H$_{2}$GaBr$_{5}$ (P1, no. 1) by rVV10 (remark: without LO-TO splitting) => highest phonon wavenumber at q = 0 (without LO–TO splitting) 2234 cm^-1
ε-FeSi-type nickel monosilicide by MACE-MPA-0 (machine-learned potential) (remark: without LO-TO splitting) => highest phonon wavenumber at q = 0 (without LO–TO splitting) 359 cm^-1 [observed: NiSi (Pnma): highest zone-centre phonon 398 cm⁻¹ (film, Raman scattering at room temperature)]
CsCuC$_{2}$ (P4/mmm, no. 123), on the lattice of RbCuC2 by r2SCAN meta-GGA (remark: without LO-TO splitting) => highest phonon wavenumber at q = 0 (without LO–TO splitting) 1991 cm^-1 [observed: unstrained CsCuC2 (P42/mmc): highest zone-centre phonon 1945 cm⁻¹ (powder, Raman)]
CsIn$_{2}$ (Imma, no. 74) by r2SCAN meta-GGA (remark: without LO-TO splitting) => highest phonon wavenumber at q = 0 (without LO–TO splitting) 106 cm^-1
ordered Sn$_{0.1}$Ge$_{0.3}$Si$_{0.6}$ (I-4m2, no. 119), -1% uniaxial strain along [110] by PET-MAD-S 1.6 (machine-learned potential) (remark: without LO-TO splitting) => highest phonon wavenumber at q = 0 (without LO–TO splitting) 476 cm^-1
MgMo$_{2}$Rh$_{3}$ (P4/mmm, no. 123) by DFT (PBEsol) (remark: without LO-TO splitting) => highest phonon wavenumber at q = 0 (without LO–TO splitting) 291 cm^-1
ordered CrS$_{1.5}$Se$_{0.5}$ (P3m1, no. 156) by rVV10 (remark: without LO-TO splitting) => highest phonon wavenumber at q = 0 (without LO–TO splitting) 476 cm^-1
1T-stannic selenide (P-3m1, no. 164) by rVV10 (remark: doubtful: it relaxed to a cell whose proportions differ from the given one's by over 8%; without LO-TO splitting) => highest phonon wavenumber at q = 0 (without LO–TO splitting) 221 cm^-1
magnesium aluminium oxide (MgAl$_{2}$O$_{4}$) (Cmcm, no. 63), +2.25% uniaxial strain along [100], other dimensions held by DFT (PBEsol) (remark: without LO-TO splitting) => highest phonon wavenumber at q = 0 (without LO–TO splitting) 777 cm^-1 [observed: unstrained MgAl2O4 (cubic spinel, Fd-3m): highest zone-centre phonon 768 cm⁻¹ (single crystal, confocal Raman)]
L21 MnCo$_{2}$Al, -0.8% biaxial strain in the (001) plane by HSE12s (remark: doubtful; without LO-TO splitting) => highest phonon wavenumber at q = 0 (without LO–TO splitting) 275 cm^-1
Ti$_{4}$AuAg (Cmmm, no. 65) by DFT (PBEsol) (remark: without LO-TO splitting) => highest phonon wavenumber at q = 0 (without LO–TO splitting) 300 cm^-1
Ga$_{5}$N$_{2}$Sb$_{3}$ (R3m, no. 160) by DFT (PBEsol) (remark: without LO-TO splitting) => highest phonon wavenumber at q = 0 (without LO–TO splitting) 604 cm^-1
ZrMo$_{2}$SiC$_{4}$ (P3m1, no. 156), +1% biaxial strain in the (10-10) plane by PET-OMat-S (machine-learned potential) (remark: without LO-TO splitting) => highest phonon wavenumber at q = 0 (without LO–TO splitting) 726 cm^-1
3R delafossite YCuO$_{2}$, -1% biaxial strain in the (11-20) plane by r2SCAN meta-GGA (remark: without LO-TO splitting) => highest phonon wavenumber at q = 0 (without LO–TO splitting) 696 cm^-1
Hf$_{2}$ZrTiN$_{4}$ (Pmm2, no. 25) by DFT (PBEsol) (remark: without LO-TO splitting) => highest phonon wavenumber at q = 0 (without LO–TO splitting) 591 cm^-1
orthorhombic lanthanum gallium oxide (Pnma, no. 62), +3.6% shear strain between [100] and [010] by r2SCAN meta-GGA (remark: doubtful; without LO-TO splitting) => highest phonon wavenumber at q = 0 (without LO–TO splitting) 713 cm^-1
AuGePSe (R3m, no. 160) by r2SCAN meta-GGA (remark: without LO-TO splitting) => highest phonon wavenumber at q = 0 (without LO–TO splitting) 418 cm^-1
BaAgZnIn (R3m) by DFT (PBEsol) (remark: without LO-TO splitting) => highest phonon wavenumber at q = 0 (without LO–TO splitting) 165 cm^-1
Cd2SnGeP4 (I-4), +3.6% biaxial strain in the (100) plane, other dimensions held by HSE06 hybrid DFT (remark: without LO-TO splitting) => highest phonon wavenumber at q = 0 (without LO–TO splitting) 339 cm^-1
YCu$_{4}$Zn$_{2}$ (I4/mmm, no. 139), +2.25% biaxial strain in the (001) plane, other dimensions held by SevenNet-0 (machine-learned potential) (remark: without LO-TO splitting) => highest phonon wavenumber at q = 0 (without LO–TO splitting) 236 cm^-1
BaSr3Mg2As4 (Cm), +0.75% uniaxial strain along [001] by DFT (PBEsol) (remark: without LO-TO splitting) => highest phonon wavenumber at q = 0 (without LO–TO splitting) 275 cm^-1
CsRb2PF6 (R3) by SevenNet-0 (machine-learned potential) (remark: without LO-TO splitting) => highest phonon wavenumber at q = 0 (without LO–TO splitting) 607 cm^-1
In2AlP2As (Cm), at 0.5 GPa by r2SCAN meta-GGA (remark: without LO-TO splitting) => highest phonon wavenumber at q = 0 (without LO–TO splitting) 409 cm^-1
In3Al2As5 (R3m), at 1 GPa by r2SCAN meta-GGA (remark: without LO-TO splitting) => highest phonon wavenumber at q = 0 (without LO–TO splitting) 373 cm^-1